DFT results

Q: What does DFT (PBEsol) give for Ga3Bi3Te4Se2 (space group P-1)?
A: The volume is 28.1 Å³ per atom.

Experimentally, unstrained ZrN (Fm-3m) has a volume of 11.99 Å³/atom (diffraction).
Q: What does DFT-LDA give for B1 ZrN (+3% [111] uniaxial strain)?
A: The volume is 11.7 Å³ per atom.

Q: What does MS-B86bl give for Cu2RhSc (space group P4/mmm)?
A: The volume is 14.1 Å³ per atom.

Task: estimate the DFT-LDA result for BiAl2SbTe4 (space group P2/m) (at p = 1 GPa).
Answer: volume 26.3 Å³ per atom

Task: estimate the mBEEF result for Hf2YN3 (space group P-3m1) (+1% [0001] uniaxial strain).
Answer: volume 12.3 Å³ per atom

Q: What does HSE06 hybrid DFT give for KRhSe2 (space group R-3m)?
A: The volume is 22.7 Å³ per atom.

Q: What does vdW-DF-C09 give for AuCsF6 (space group R-3)?
A: The volume is 15.7 Å³ per atom.

Q: What does r2SCAN meta-GGA give for Be3MgSe3Te (space group Pmm2)?
A: The volume is 20.7 Å³ per atom.

Task: estimate the HSE06 hybrid DFT result for Al2B5N6P (space group R3m) ((0001) plane strained biaxially by +1.5%).
Answer: volume 8.1 Å³ per atom

Q: What does DFT (PBEsol) give for CrAu4 (space group I4/m) (remark: not the ground state)?
A: The volume is 16.5 Å³ per atom.

In the lab, unstrained Pd (Fm-3m) shows a volume of 14.75 Å³/atom (diffraction).
Task: estimate the MACE-MPA-0 (machine-learned potential) result for Pd (+0.8% [111] uniaxial strain).
Answer: volume 15.6 Å³ per atom

Q: What does HSE06 hybrid DFT give for Nb3CoAl3Si2 (space group P-62m)?
A: The volume is 14.5 Å³ per atom.

Q: What does PBEsol+U give for Zr3TiO (space group Pm-3m)?
A: The volume is 17.5 Å³ per atom.

Task: estimate the HISS result for TiIrBi (space group F-43m) (at 2 GPa).
Answer: volume 19.7 Å³ per atom

Experiment gives unstrained WO3 (P21/c) a volume of 13.24 Å³/atom (diffraction).
Q: What does HSE06 hybrid DFT give for WO3 (space group Pbcn) (+1% [100] uniaxial strain)?
A: The volume is 13.7 Å³ per atom.

Q: What does r2SCAN+SOC give for Si2Ge3C (space group Cm)?
A: The volume is 17.4 Å³ per atom.

Q: What does MACE-MPA-0 (machine-learned potential) give for InB3P2Sb2 (space group C2)?
A: The volume is 17.9 Å³ per atom.

Task: estimate the PET-OMAD-S (machine-learned potential) result for Ba4SeS5 (space group Cm).
Answer: volume 28.9 Å³ per atom

Q: What does LAK give for CoCaKH6 (space group F-43m)?
A: The volume is 11.0 Å³ per atom.

Task: estimate the DFT (PBEsol) result for GaAl4InN6 (space group Cm).
Answer: volume 11.3 Å³ per atom

Task: estimate the DFT (PBEsol) result for Ag3K2RbSb2 (space group R-3m).
Answer: volume 30.5 Å³ per atom

Task: estimate the HSE06 hybrid DFT result for NiCoLaB2 (space group I-4m2).
Answer: volume 13.0 Å³ per atom

Task: estimate the r2SCAN+D3(BJ) result for ZnNaCs2F6 (space group Fm-3m) (at p = 16 GPa).
Answer: volume 13.2 Å³ per atom

Task: estimate the HSE06+D3 result for Lu2H2ClI3 (space group P3m1).
Answer: volume 24.4 Å³ per atom